First-principles data

At the DFT-r2SCAN level, a (100)-oriented surface of monoclinic CoIrP<sub>4</sub> (space group P2<sub>1</sub>) (ISPIN = 1) shows an ionization energy of 5.35 eV.
According to r²SCAN+rVV10, CdBeSe2 (space group I-42d) has a formation energy per atom of -0.81 eV per atom.
At the the study of adsorption in HSE06 (starting from r²SCAN+rVV10's structures) level, a (100)-oriented surface of defect chalcopyrite CoGa<sub>2</sub>S<sub>4</sub> (slab: large) shows a HSE06 adsorption energy of CO of -0.77 eV.
According to r²SCAN+rVV10, CsRbNi9In11 (space group R3m) has an elongation ratio of the Wulff shape of 1, a flatness of the equilibrium crystal shape of 2.57, a dominant facet family's share of the equilibrium crystal shape (ECS) area of 51 %, a mean specific surface energy of the Wulff polyhedron of 0.66 J/m², an energy of formation of a 5 nm nanocrystal of -0.024 eV per atom and a sphericity Ψ of the equilibrium particle shape of 0.80.
At the DFT-r2SCAN level, RuIn2Sn (space group P42/mnm) shows a cell volume per atom of 22.4 Å³/atom.
At the DFT-HSE06 level, monoclinic Cu<sub>2</sub>MgTiO<sub>4</sub> (space group P2/c) shows a computed VBM–CBM gap of 2.55 eV.
At the DFT-HSE06 level, rhombohedral Ir<sub>2</sub>(SO<sub>4</sub>)<sub>3</sub> (space group R-3) shows a formation energy per atom of -1.08 eV per atom.
At the r²SCAN+rVV10 level, AsS (space group Pbcn) shows a formation energy per atom of -0.14 eV per atom. Experimentally, AsS (α, realgar, P21/c) has a formation enthalpy of -31.8 kJ/mol (298.15 K).
According to r²SCAN+rVV10, orthorhombic HgZnBeTe<sub>3</sub> (space group C222<sub>1</sub>) has a bulk modulus of 51 GPa.
According to a learned potential, at 300 K with vibrations, on a structure that the potential relaxed and DFT didn't, rhombohedral Hf<sub>2</sub>Pt<sub>2</sub>SnGe (space group R3m) has a vibrationally corrected equilibrium volume at 300 K (machine learning interatomic potential) of 20.13 Å³/atom.
At the DFT-r2SCAN level, the (10-11) surface of NiAs-type MgTe (space group P63/mmc) shows a surface energy σ of 0.44 J/m².
At the DFT-r2SCAN level, nickeline (NiAs) (space group P63/mmc) shows a cell volume per atom of 14.1 Å³/atom. In the lab, NiAs (P63/mmc) shows a volume of 14.07 Å³/atom (diffraction).
At the r²SCAN+rVV10 level, Lu2Ta2W3Re2 (space group I4/mmm) shows a density ρ of 16.62 g/cc, an energy above the convex hull of competing phases of 95 meV atom⁻¹, an E<sub>coh</sub> per atom of 7.58 eV per atom and a N(E<sub>F</sub>) of 0.32 per eV per atom.
At the r²SCAN+rVV10 level, tetragonal YZnAsO (space group P4/nmm) shows a cell volume per atom of 17.0 Å³/atom.
According to r²SCAN+rVV10, the (11-24) surface of BaW3N6 (space group P63/mcm) has a workfunction of 4.90 eV.
According to DFT-r2SCAN, orthorhombic HfGe<sub>4</sub>O<sub>10</sub> (space group Pnnm) has a formation energy per atom of -2.18 eV per atom.
At the r²SCAN+rVV10 level, rhombohedral Sr<sub>2</sub>Hf<sub>3</sub>Zn<sub>7</sub> (space group R-3m) shows a formation energy per atom of -0.25 eV per atom.
At the the study of doping limits (r²SCAN, against HSE06's band edges) level, In3DyO6 (space group #206) shows a p-type Fermi-level pinning energy above the valence-band maximum of 1.02 eV and an n-type Fermi-level pinning position below the conduction band edge of -1.27 eV.
According to r²SCAN+U, monoclinic Li<sub>4</sub>HfTiO<sub>6</sub> (space group C2) has a shear modulus G of 64 GPa and an elastic modulus (E) of 161 GPa.
At the DFT-r2SCAN level, K2Sc12Ge3PS11 (space group Ama2) shows a density ρ of 3.27 g/cc, an energy above the convex hull of competing phases of 10 meV atom⁻¹, an E<sub>coh</sub> per atom of 5.22 eV per atom and a N(E<sub>F</sub>) of 0.11 per eV per atom.
At the DFT-HSE06 level, Ba3Ge8Si4O27 (space group C2) shows a net magnetic moment μ of 0.00 μ_B/atom.
According to DFT-r2SCAN, a (10-11)-oriented surface of Ti<sub>2</sub>GeC MAX phase has a surface energy σ of 2.09 J/m².
At the r²SCAN+rVV10 level, (CO2)(TeF6) (space group R-3) shows a cell volume per atom of 14.5 Å³/atom.
At the G0W0 with spin-orbit coupling level, trigonal InGeO<sub>3</sub> (space group P-31m) shows a computed VBM–CBM gap of 3.51 eV.
At the GW (G0W0@r²SCAN) level, theta-Al<sub>2</sub>O<sub>3</sub> (space group C2/m) shows a computed VBM–CBM gap of 8.07 eV. Experimentally, it has a band gap of 7.4 eV (θ).
According to r²SCAN+rVV10, the (11-20) surface of NiIrGa3 (space group P3m1) (no spin) has a workfunction of 4.91 eV.
At the r²SCAN+U level, orthorhombic Cr<sub>2</sub>TiO<sub>5</sub> (space group Cmcm) shows a formation energy per atom of -2.68 eV per atom.
According to r²SCAN+rVV10, trigonal SnV<sub>2</sub>I<sub>6</sub> (space group P-31m) has a bulk modulus of 18 GPa.
According to PET-MAD corrected by r²SCAN+U, by classical dynamics, BaCaF4 (space group I41/amd) (element: F, temperature: 800, vacancies: 0) has a log10 tracer self-diffusion coefficient of fluorine at 800 K with no defects introduced (DFT-corrected force-field MD, value or upper bound) of -5.60 cm²/s and a log σ<sub>ion</sub> (or upper bound) for F in the ideal lattice at T = 800 K of -0.30 log₁₀ of S/cm.
According to r²SCAN+rVV10, hexagonal MoPo<sub>2</sub> (space group P6<sub>3</sub>/mmc) has a formation energy per atom of 0.02 eV per atom.
According to DFT-HSE06, orthorhombic ordered Mg<sub>0.5</sub>Cd<sub>0.5</sub>Te (space group Pna2<sub>1</sub>) has a computed min. direct gap of 2.49 eV.
At the DFT-r2SCAN level, orthorhombic ordered In<sub>0.2</sub>Al<sub>0.8</sub>P (space group Cmc2<sub>1</sub>) shows a bulk modulus of 86 GPa.